Computed values

Crystal & Space group & Method & Result & measured \\
\hline
orthorhombic Cs2MgSn3Se8 & P212121 & r2SCAN & atomic volume 35 A^3/atom & volume 33.29 Å³/atom (293 K, diffraction) \\
spinel manganese thiochromite & Fd-3m & revTPSS & formation energy from the elements -0.7 eV atom⁻¹ & - \\
rhombohedral vanadium(III) chloride & R-3 & revPBE+D3 & calculated VBM–CBM gap 0.0 eV & VCl3 (R-3): band gap 2.08 eV (film, 1 layer, 4.3 K, scanning tunnelling spectroscopy) \\
orthorhombic barium zinc fluoride & Cmc21 & MS2 & B0 59 GPa & - \\